DFT results

When Ge2SSe2Te (P3m1) (on the lattice of Zr2SSe2Te) is calculated with r2SCAN+rVV10 (remark: without LO-TO splitting), the highest phonon wavenumber at q = 0 (without LO–TO splitting) is 305 cm-1.
We ran GGA-PBEsol on Mg₄RbSb₃ (P4/mmm) (at 8 gigapascals) (remark: without LO-TO splitting) and found that its highest phonon wavenumber at q = 0 (without LO–TO splitting) is 310 cm-1.
When tungsten diarsenide (WAs₂) (C2/m) (uniaxial [010] strain of +2%) is calculated with r²SCAN (remark: without LO-TO splitting), the highest phonon wavenumber at q = 0 (without LO–TO splitting) is 288 cm-1.
We ran r²SCAN on AuCdKS₂ (P2/c) (remark: without LO-TO splitting) and found that its highest phonon wavenumber at q = 0 (without LO–TO splitting) is 339 cm-1.
When C₆Hf₃NbTa₂ (P3̄m1) is calculated with GGA-PBEsol (remark: without LO-TO splitting), the highest phonon wavenumber at q = 0 (without LO–TO splitting) is 707 cm-1.
We ran optB88-vdW on zirconium ditelluride (ZrTe₂) (R3̄m) (remark: without LO-TO splitting) and found that its highest phonon wavenumber at q = 0 (without LO–TO splitting) is 213 cm-1.
When AlLaO₈Ta₂ (Cmmm) is calculated with GGA-PBEsol (remark: without LO-TO splitting), the highest phonon wavenumber at q = 0 (without LO–TO splitting) is 810 cm-1.
We ran GGA-PBEsol on stannite copper cadmium germanium selenide (I4̄2m) (uniaxial [100] strain of +0.8%) (remark: without LO-TO splitting) and found that its highest phonon wavenumber at q = 0 (without LO–TO splitting) is 259 cm-1. When unstrained Cu2CdGeSe4 (Pmn21) is measured, the highest zone-centre phonon is 277 cm⁻¹ (powder, 295 K, micro-Raman).
When Al₄Co₆NbTa (I4/mmm) is calculated with GGA-PBEsol (remark: without LO-TO splitting), the highest phonon wavenumber at q = 0 (without LO–TO splitting) is 405 cm-1.
We ran PET-OMAD-S (machine-learned potential) on cubic diamond (carbon) (remark: without LO-TO splitting) and found that its highest phonon wavenumber at q = 0 (without LO–TO splitting) is 1273 cm-1. Measurements on it find a highest zone-centre phonon of 1332 cm⁻¹ (diamond, single crystal, Raman).
When AgF₂H (P6₃/mmc) (applied [11̄00]–[0001] shear of +1.5%) is calculated with GGA-PBEsol (remark: without LO-TO splitting), the highest phonon wavenumber at q = 0 (without LO–TO splitting) is 2133 cm-1.
When Au₈MnNiSc₂ (I4/mmm) is calculated with PET-OMat-S (machine-learned potential) (remark: without LO-TO splitting), the highest phonon wavenumber at q = 0 (without LO–TO splitting) is 240 cm-1.